DFT results

rock salt CdS was studied in GW (G₀W₀@PBE), where its calculated Eg^dir equals 2.662 eV. As measured, CdS (P63mc) has a band gap of 2.4 eV (bulk).
Within GW (G₀W₀@PBEsol), PbF2 (Fm-3m) is found to have a calculated Eg^dir of 6.580 eV. Measurements on it find a band gap of 5.84 eV (298 K, reflectance).
Within DFT-r2SCAN, α-Ta2C (P-3m1) (under uniaxial strain of +3% in the [0001] direction) is found to have a phonon-limited in-plane resistivity ρab at 300 K of 17.04 μΩ·cm, a phonon-limited electrical resistivity ρc at 300 K of 14.93 μΩ·cm, a λep of 0.210 and an electron MFP at 300 K of 15.84 nm. Measurements on unstrained Ta2C (P-3m1) find a resistivity of 49 μΩ cm (293 K).
rock salt CsBr was studied in DFT-r2SCAN (remark: doubtful), where its directional harmonic mean hole mass ⟨1/mh*⟩⁻¹ equals 1.480 m_e.
Within DFT-PBEsol, CaHgO2 (R-3m) is found to have a mass density of 6.598 g cm⁻³, an average nearest-neighbor distance of 2.071 Å, a lattice parameter a of 3.568 Å, a lattice parameter c of 18.67 Å and a Ca-site bond length averaged over the 6 nearest neighbours of 2.352 Å.
Within DFT-PBEsol, NbSiC2 (P3m1) is found to have an atomic volume of 12 Å³ per atom.
B1 BaO was studied in PET-OMAD-S (machine-learned potential), where its bulk modulus K equals 73 GPa. As measured, it has a bulk modulus of 75.4 GPa.
Ga4PN3 (P-43m) was studied in PET-OMAD-S (machine-learned potential), where its bulk modulus K equals 141 GPa.
AlBN2 (P-4m2) was studied in DFT-PBEsol, where its Voigt–Reuss–Hill shear modulus equals 178.3 GPa, its Young's modulus (Voigt–Reuss–Hill average) equals 437.7 GPa, its elastic stiffness constant C11 equals 562.3 GPa, its elastic stiffness constant C12 equals 42.99 GPa and its elastic stiffness constant C13 equals 172.2 GPa.
Within DFT-PBEsol, ordered W0.6Mo0.4 (R-3m) is found to have an atomic volume of 16 Å³ per atom.
Within DFT-PBEsol, AlB2-type ScB2 (pressure: 5 GPa) is found to have a Debye temperature from elastic constants of 1147 K. Experiment gives ScB2 (P6/mmm) at ambient pressure a Debye temperature of 790 K (calorimetric).
zinc blende ZnS (F-43m) (pressure: 3 GPa) was studied in AM05, where its atomic volume equals 19 Å³ per atom. Experimentally, ZnS (F-43m) at ambient pressure has a volume of 19.09 Å³/atom (diffraction).
Within r2SCAN+rVV10, InAlN2 (R3m) (-3% biaxial strain in the (0001) plane) is found to have an electron effective mass m* of 0.17 m_e.
3C-GaP was studied in PET-OMAD-S (machine-learned potential), where its Voigt–Reuss–Hill shear modulus equals 45.04 GPa, its Young's modulus (Voigt–Reuss–Hill average) equals 113.4 GPa, its elastic stiffness constant C11 equals 119.0 GPa, its elastic stiffness constant C12 equals 58.14 GPa, its elastic stiffness constant C44 equals 58.57 GPa and its highest Gamma-point phonon wavenumber of the calculated cell equals 355.4 cm^-1. In experiments on GaP (F-43m), the shear modulus is 56.5 GPa, the Young's modulus is 140 GPa, the C11 is 141.2 GPa (single crystal, 300 K), the C12 is 62.53 GPa (zincblende, single crystal, 300 K, n-type, 1-8e16 cm-3) and the C44 is 71.6 GPa (293 K).
Within DFT-PBEsol, hcp Cd is found to have an atomic volume of 21 Å³ per atom. In the lab, Cd (P63/mmc) shows a volume of 21.59 Å³/atom (diffraction).
hcp Mg (P6_3/mmc) was studied in DFT-PBEsol, where its mass density equals 1.792 g cm⁻³, its average nearest-neighbor distance equals 3.159 Å, its lattice parameter a equals 3.182 Å, its lattice parameter c equals 5.139 Å and its Mg-site bond length averaged over the 12 nearest neighbours equals 3.170 Å. When it is measured, the density is 1.74 g/cm³ (hex) and a = 3.209, c = 5.21 Å (298 K).